- N-Nb2O5 [C2/m], -2.4% biaxial strain in the (001) plane: DFT-HSE06 calculated E_gap 3.4 eV; vs measured: Nb2O5 (phase not stated): band gap 3.4 eV (n-type)
- In₃BP₂Sb₂ [Cm, no. 8]: DFT-PBEsol V/N 25 Å³ per atom
- Al₄B₂N₄AsP [Cm, no. 8]: r2SCAN+D3(BJ)-ATM (remark: without LO-TO splitting) top zone-centre optical mode 800 1/cm
- Sr₃Sc₂ZrO₉ [P-3m1, no. 164]: DFT-r2SCAN formation energy from the elements -3.2 eV per atom
- IrCo₆ [R-3m, no. 166]: SevenNet-l3i5 (machine-learned potential) formation energy from the elements 0.0 eV per atom
- VW [Cmmm, no. 65]: DFT-HSE06 DOS within ~0.2 eV of EF 0.682 states/eV per atom, average band velocity magnitude at EF 6.219 10⁵ m/s
- CrGa2Sb2 [Ibam]: PBEsol+DMFT maximum dynamically screened moment of a d shell in the paramagnetic state 2.189 μ_B, highest instantaneous on-site magnetic moment of the d electrons 2.780 μ_B
- LiInO₂ [R-3m, no. 166]: DFT (LDA) (remark: doubtful) hole eff. mass (directional harmonic avg.) 1.685 m₀
- HfSiGe₂O₈ [C2/m, no. 12], ordered C2/m structure with 33% unlike-atom pairs: DFT-r2SCAN calculated E_gap 2.3 eV
- Te [Pm-3m]: DFT-r2SCAN K0 55 GPa; vs measured: Te (trigonal, P3121): bulk modulus 22 GPa
- Ba₆SnO₈ [Fm-3m, no. 225], -3% biaxial strain parallel to (001): DFT-HSE06 V/N 20 Å³ per atom
- NbW2Al6 [C222]: OFR2 DOS within ~0.2 eV of EF 0.761 states/eV per atom
- Ag₂ZrSe₃ [Cmc2₁, no. 36]: DFT-PBEsol formation energy from the elements -0.5 eV per atom
- ScIrRuB2 [I-4m2]: DFT (LDA) (remark: doubtful: it includes the strain energy of another functional's geometry) formation energy from the elements -0.6 eV per atom
- La₈Bi₂Te₄SeS [C2/m, no. 12]: BEEF-vdW DOS within ~0.4 eV of EF 0.733 states/eV per atom
- AgSbF₄ [P4/mmm, no. 123]: PET-MAD-S 1.6+D3(BJ) (machine-learned potential) (remark: without LO-TO splitting) top zone-centre optical mode 383 1/cm
- Hf₃Au₃Zn₃Al₂Ga [P-1, no. 2]: PET-OMat-S (machine-learned potential) modulus of rigidity (Hill average) 38.86 GPa, modulus of elasticity (Hill average) 104.3 GPa, Poisson's ratio νH in the Hill approximation 0.342, isotropic aggregate VP 3.753 km s⁻¹, polycrystalline shear wave velocity 1.837 km s⁻¹, Debye temperature derived from elastic moduli 237.2 K
- Pd₅AuSn₃ [P6₃/mcm, no. 193], P = 7.5 GPa: DFT-HSE06 V/N 16 Å³ per atom
- MgSn₂PbTe₄ [P2/m, no. 10]: PET-MAD-S 1.6 (machine-learned potential) V/N 32 Å³ per atom
- CBr₂Se₄ [Pna2₁, no. 33], +1.5% axial strain in the [010] direction: r2SCAN+D3(BJ) (remark: doubtful: it relaxed to a cell whose proportions differ from the given one's by over 8%) V/N 27 Å³ per atom; vs measured: unstrained CBr2Se4 (Pna21): volume 26.82 Å³/atom (diffraction)
- Hf₅Ga₃ [P6₃/mcm, no. 193], +0.8% biaxial strain parallel to (0001): DFT-r2SCAN lattice constant a 8.006 Å, c lattice constant 5.648 Å, ρ_calc 11.67 g/cc, mean nearest-neighbour distance 2.763 Å, shortest Ga nearest-neighbour distance 2.742 Å, maximum first-shell Ga–neighbour separation r_max 3.314 Å; vs measured: unstrained Hf5Ga3 (P63/mcm): a = 7.96, c = 5.678 Å (powder X-ray diffraction)
- Na2Li4UO6 [P-3m1]: DFT-HSE06 (remark: doubtful) average electron effective mass 2.15 m₀
- Ba2MgN6Ge6O6 [R-3]: DFT-PBEsol calculated E_gap 2.4 eV
- ScZn₂SbO₆ [R3, no. 146]: DFT-r2SCAN V/N 11 Å³ per atom